Computed values

## ScCu3 (Pmmn)
r2SCAN meta-GGA results
magnetic moment: 0.00 μB per atom

## Y2Ge2O7 (P-1)
r2SCAN meta-GGA results
magnetic moment: 0.00 μB per atom

## C1b MnNiSb
r2SCAN meta-GGA results
magnetic moment: 1.35 μB per atom
measured: saturation moment per atom = 1.34 μB (polycrystal, 5 K, SQUID magnetometry)

## Nb2PtTe6 (C2/m)
r²SCAN+rVV10 results
magnetic moment: 0.00 μB per atom